First-principles data

The (110) face of MgCdZn2O4 (Pmn2_1) was studied in DFT (r2SCAN), where its γ_surf equals 1.08 J/m^2.
Within DFT (r2SCAN), betaII-lithium iron silicate is found to have an atomic volume of 10.2 Å³/atom. As measured, it has a volume of 10.44 Å³/atom (diffraction).
The (010) face of La3As2Cl (Immm) was studied in DFT (r2SCAN), where its γ_surf equals 0.62 J/m^2.
YHf4N5 (I4/m) was studied in the Boltzmann equation for a metal (r2SCAN, scaled by Ziman's formula, with PBEsol's spin-orbit correction), where its phonon-limited resistivity at 77 K from the Ziman formula (r2SCAN, including any spin-orbit correction) equals 2.28 micro-ohm cm.
Within DFT (r2SCAN), KAg2As2 (I4/mmm) is found to have an atomic volume of 22.4 Å³/atom.
Within phonons alone in r2SCAN, at 300 K, Nb2VC2 (C2/m) is found to have an electron λ_mfp(300 K) of 6.0 nm and a ρ_ph(300 K) of 26.31 micro-ohm cm.
The (10-10) face of Ti4AlBN2 (P6_3/mmc) was studied in DFT (r2SCAN), where its work function φ equals 4.05 eV.
MgPdAu4 (C2/m) was studied in DFT (r2SCAN), where its net magnetization equals 0.00 Bohr magnetons per atom.